Simulation summary

| Compound | Space group | Theory | Remark | Result | experimental value |
|---|---|---|---|---|---|
| cubic VTe2 | Pa-3, cubic | r²SCAN+rVV10 | - | largest atomic moment 2.55 μB; magnetisation 0.45 T; lead of parallel spins over the best other order 22 meV per magnetic atom | - |
| tetragonal Fe2GeO5 | I41/amd, tetragonal | DFT-r2SCAN | - | largest atomic moment 3.92 μB; magnetisation 0.00 T; lead of parallel spins over the best other order -89 meV per magnetic atom | - |
| rhombohedral LuFeO3 | R3c, rhombohedral | r²SCAN+U | - | largest atomic moment 3.91 μB; magnetisation 0.00 T; lead of parallel spins over the best other order -181 meV per magnetic atom | LuFeO3 (P63cm): ordered moment = 2.84 μB (for Fe, at 6 K, by neutron diffraction, on a bulk sol-gel sample); LuFeO3 (orthoferrite, Pnma): saturation magnetisation = 0.0119 T (weak net moment of canted antiferromagnet) |
| orthorhombic V5Si3 | Pnma, orthorhombic | DFT-r2SCAN | the magnetic order is undecided | largest atomic moment 0.55 μB; magnetisation 0.10 T; size of the spin polarisation at Fermi level 14 %; lead of parallel spins over the best other order 4 meV per magnetic atom | - |
| tetragonal BaMnAs | P4/nmm, tetragonal | DFT-r2SCAN | - | largest atomic moment 3.90 μB; magnetisation 0.00 T; size of the spin polarisation at Fermi level 0.00 %; lead of parallel spins over the best other order -212 meV per magnetic atom | - |
| orthorhombic Ni2Pd6Te | Immm, orthorhombic | DFT-r2SCAN | - | largest atomic moment 1.08 μB; magnetisation 0.22 T; size of the spin polarisation at Fermi level 42 %; lead of parallel spins over the best other order 19.6 meV per magnetic atom | - |
| tetragonal Sr2Fe3RuSi4 | P4/nmm, tetragonal | DFT-r2SCAN | - | largest atomic moment 2.37 μB; magnetisation 0.00 T; size of the spin polarisation at Fermi level 0.00 %; lead of parallel spins over the best other order -45 meV per magnetic atom | - |
| orthorhombic Fe5Si3 | Pbam, orthorhombic | DFT-r2SCAN | the magnetic order is undecided | largest atomic moment 2.48 μB; magnetisation 0.00 T; size of the spin polarisation at Fermi level 0.00 %; lead of parallel spins over the best other order -2 meV per magnetic atom | Fe5Si3 (Mn5Si3 type, P63/mcm): ordered moment = 1.55 μB (for Fe, other of two inequivalent Fe sites); Fe5Si3 (P63/mcm): saturation magnetisation = 0.75 T |
| orthorhombic Ru2O2(SO4) | Pnma, orthorhombic | r²SCAN+rVV10 | - | largest atomic moment 0.37 μB; magnetisation 0.00 T; lead of parallel spins over the best other order -44 meV per magnetic atom | - |
| orthorhombic La2MnRh4B4 | Fmmm, orthorhombic | DFT-r2SCAN | - | largest atomic moment 2.52 μB; magnetisation 0.00 T; size of the spin polarisation at Fermi level 0.00 %; lead of parallel spins over the best other order -69 meV per magnetic atom | - |
| YMn2CmO3Te2 | C222 | r²SCANh | - | largest atomic moment 6.43 μB; magnetisation 0.00 T; lead of parallel spins over the best other order -123 meV per magnetic atom | - |
| rhombohedral OsN2 | R-3, rhombohedral | DFT-r2SCAN | - | largest atomic moment 0.84 μB; magnetisation 0.00 T; size of the spin polarisation at Fermi level 0.00 %; lead of parallel spins over the best other order -20 meV per magnetic atom | - |
| Ruddlesden–Popper SrTb2Fe2O7 | - | r²SCAN+U+rVV10 | 4f moments left out | largest atomic moment 3.86 μB; magnetisation 0.00 T; lead of parallel spins over the best other order -270 meV per magnetic atom | - |
| triclinic InRhVO6 | P-1, triclinic | DFT-r2SCAN | the magnetic order is undecided | largest atomic moment 0.42 μB; magnetisation 0.10 T; size of the spin polarisation at Fermi level 36 %; lead of parallel spins over the best other order 0.0 meV per magnetic atom | - |
| orthorhombic Cr3CN2 | Immm, orthorhombic | DFT-r2SCAN | - | largest atomic moment 2.17 μB; magnetisation 0.00 T; size of the spin polarisation at Fermi level 0.00 %; lead of parallel spins over the best other order -131 meV per magnetic atom | - |
| hexagonal ZnRu2O5 | P63/mmc, hexagonal | DFT-r2SCAN | - | largest atomic moment 1.04 μB; magnetisation 0.00 T; size of the spin polarisation at Fermi level 0.00 %; lead of parallel spins over the best other order -6 meV per magnetic atom | - |
| monoclinic Mg2CrAu | P21/m, monoclinic | DFT-r2SCAN | - | largest atomic moment 3.12 μB; magnetisation 0.00 T; size of the spin polarisation at Fermi level 0.00 % | - |
| triclinic Ni2Sc2O5 | P-1, triclinic | r²SCAN+U | - | largest atomic moment 1.68 μB; magnetisation 0.00 T; lead of parallel spins over the best other order -51 meV per magnetic atom | - |
| Y2RuO6 | Pbca | DFT-r2SCAN | - | largest atomic moment 0.90 μB; magnetisation 0.00 T; lead of parallel spins over the best other order -12 meV per magnetic atom | - |
| monoclinic BiRhRuO6 | P21/m, monoclinic | r²SCAN+rVV10 | - | largest atomic moment 1.22 μB; magnetisation 0.00 T; size of the spin polarisation at Fermi level 0.00 %; lead of parallel spins over the best other order -71 meV per magnetic atom | - |
| tetragonal LiMgNiFeO4 | I-4m2, tetragonal | r²SCAN+U | - | largest atomic moment 3.94 μB; magnetisation 0.00 T; lead of parallel spins over the best other order -124 meV per magnetic atom | - |
| monoclinic Li2NiFe2O5 | C2/c, monoclinic | r²SCAN+U | - | largest atomic moment 3.95 μB; magnetisation 0.00 T; lead of parallel spins over the best other order -133 meV per magnetic atom | - |
| tetragonal Fe4PS3 | P4mm, tetragonal | DFT-r2SCAN | - | largest atomic moment 2.84 μB; magnetisation 0.00 T; size of the spin polarisation at Fermi level 0.00 %; lead of parallel spins over the best other order -353.9 meV per magnetic atom | - |
| rhombohedral TbFeO3 | R3c, rhombohedral | DFT-r2SCAN | 4f moments left out | largest atomic moment 3.76 μB; magnetisation 0.00 T; lead of parallel spins over the best other order -291 meV per magnetic atom | TbFeO3 (Pnma): ordered moment = 8.6 μB (for Tb, 1.5 K, total of two non-collinear modes, neutron diffraction); TbFeO3 (orthoferrite, Pnma): saturation magnetisation = 0.0137 T (weak net moment of canted antiferromagnet) |